Benchmark for C4H3N5 (P21/c)

Volume. Calculations give 9.96 Å³/atom with r2SCAN+rVV10. Measurements give 10.75 Å³/atom (295 K, diffraction).